r²SCAN gives Ga2AlN3 [Immm] (+0.5% uniaxial strain along [001]) a volume of 9 Å3/atom. CHGNet 0.3.0 (machine-learned potential) predicts that WSnO4 [Pnna, #52] (+1.2% biaxial strain in the (010) plane) has a strain energy of 1.918 meV per atom and a direction-averaged in-plane stress σ_ip (positive for tension) of 1.720 GPa. GW (G₀W₀@PBE) predicts that diamond (carbon) has a calculated min. direct gap of 7.336 eV. In experiments on it, the smallest direct gap is 7.4 eV (diamond, single crystal, 300 K, type IIa, optical). optB88-vdW predicts that Ni2PdSn [Fm-3m, #225] has a volume of 14 Å3/atom. r²SCAN gives MnRuCo2Pt2Ni2 [P4/mmm, #123] a volume of 13 Å3/atom. GGA-PBE gives Cu2AuBi [F-43m] a calculated energy gap of 0.0 eV. r²SCAN predicts that Ti2IrNiSi2 [Pmn21] (+3% biaxial strain in the (100) plane) has a volume of 14 Å3/atom. GGA-PBEsol gives Li4Ag2ZnGa [R3m, #160] a mass density of 5.310 g/cm^3, a mean nearest-neighbor separation of 2.662 angstrom, a unit cell dimension a of 4.373 angstrom, a unit-cell parameter c of 21.44 angstrom and a Ga-site bond length averaged over the 8 nearest neighbours of 2.676 angstrom. PW91 predicts that BaNi2As2O8 [R-3, #148] (on the lattice of BaNi2P2O8) has a calculated min. direct gap of 1.833 eV. GGA-PBE gives Li2Cu2NCl [Immm, #71] (+1.5% biaxial strain in the (010) plane) (remark: doubtful) a CBM effective mass of 0.66 m_e. r²SCAN predicts that InBi [P63mc] has a lowest zone-center optical phonon frequency (negative if imaginary) of 20.73 cm⁻¹. SevenNet-l3i5 (machine-learned potential) predicts that ZnMnTe2 [Pmmm] (+1.5% biaxial strain in the (010) plane) has a volume of 24 Å3/atom. SevenNet-l3i5 (machine-learned potential) predicts that YScIn2N4 [P1] has a volume of 13 Å3/atom. PET-MAD-S 1.6 (machine-learned potential) predicts that Ba3SrTa2O9 [P-3m1, #164] has a volume of 16 Å3/atom. In the lab, Ba3SrTa2O9 (P63/mmc) shows a volume of 16.34 Å³/atom (diffraction). GGA-PBEsol gives copper(II) stannate [R32, #155] a volume of 11 Å3/atom. r²SCAN predicts that SrPbTi2O6 [Pmm2, #25] (+3% shear strain between [001] and [100]) (remark: doubtful: two programs disagree under PBEsol) has a hole effective mass (harmonic mean over directions) of 1.050 m_e. DFT-LDA predicts that rhombohedral double perovskite Ba2BiTaO6 (+1% biaxial strain in the (0001) plane) has a calculated energy gap of 2.4 eV. When Ba2BiTaO6 (R-3) is measured, the band gap is 3.2 eV (film, 40 nm, optical absorption). GGA-PBEsol predicts that a sheet of Ge2SSe (remark: doubtful) has a CBM effective mass of 0.20 m_e. GGA-PBEsol gives trinickel phosphide [P6_3/mmc, #194] (on the lattice of Ni3As) a DOS near E_F (about ±0.2 eV) of 0.945 states/eV per atom. GGA-PBEsol gives 2H-barium manganite [P6_3/mmc, #194] (no spin) a volume of 13 Å3/atom. Experimentally, BaMnO3 (P63/mmc) has a volume of 13.54 Å³/atom (diffraction). r²SCAN+rVV10 gives Sn2Si5Ge7 [Imm2, #44] (Imm2 order with 29% unlike pairs) a volume of 23 Å3/atom. SevenNet-l3i5 (machine-learned potential) gives ordered Hg0.5Zn0.5Se [P3m1, #156] (remark: without LO-TO splitting) a highest phonon wavenumber at q = 0 (without LO–TO splitting) of 186 cm⁻¹. r²SCAN gives ordered Zr0.5Ti0.5O2 [P2_1, #4] (remark: doubtful) a CBM effective mass of 4.20 m_e. optB88-vdW gives WSTe [P-6m2, #187] (+1.2% uniaxial strain along [11-20]) (remark: doubtful: it includes the strain energy of another functional's geometry) a strain energy of -4.967 meV per atom. GGA-PBE predicts that open-framework Si (Si24) [Cmcm] has a polycrystalline shear modulus in the Voigt-Reuss-Hill approximation of 47.63 GPa, a Hill Young's modulus E_H of 118.6 GPa, an energy difference ΔE relative to the diamond-type (A4) structure of 90.78 meV per atom, a Poisson's ratio from the Hill-averaged bulk and shear moduli of 0.245 and a theoretical Vickers hardness (H_v, empirical model) of 7.192 GPa. In experiments on Si (Fd-3m), the Young's modulus is 160 GPa (300 K, nominal value) and the Knoop hardness is 1100 kgf/mm², or 10.79 GPa (298 K). In experiments on Si (amorphous), the Poisson's ratio is 0.22 (298 K). In experiments on Si (diamond cubic, Fd-3m), the shear modulus is 63.7 GPa (300 K, square root of c44(c11-c12)/2 from single-crystal constants). r²SCAN+D3(BJ)-ATM predicts that Hf3MoN4 [Cmmm, #65] has a volume of 11 Å3/atom. GW (G₀W₀@PBE) predicts that zinc-blende ZnS [F-43m, #216] (+0.75% uniaxial strain along [111]) has a calculated energy gap of 3.3 eV. Measurements on unstrained ZnS (β, F-43m) find a band gap of 3.6 eV (0 K). GGA-PBE predicts that Sr2ZrMnO6 [P4/mmm, #123] (remark: not the ground state) has a highest spin moment of any atom of 2.745 μB. HSE06@PBE predicts that GeSi2O6 [C2, #5] has a calculated energy gap of 6.3 eV. r²SCAN predicts that zinc arsenide [P4_2/nmc, #137] (on the lattice of Zn3P2) has a mean nearest-neighbor separation of 2.383 angstrom and an average distance from the As site to the atoms in its nearest-neighbour shell of 2.430 angstrom. HSE06@PBE predicts that ZrSi7C8 [P3m1] has a calculated min. direct gap of 1.846 eV. GGA-PBE predicts that KFeCr2O8 [C2/m] (+2% biaxial strain in the (001) plane) has a unit cell dimension a of 9.124 angstrom, a cell parameter along the b axis of 5.639 angstrom, a unit-cell parameter c of 7.685 angstrom, a mass density of 2.748 g/cm^3, a mean nearest-neighbor separation of 1.784 angstrom and a minimum distance from Cr to its nearest neighbors of 1.617 angstrom.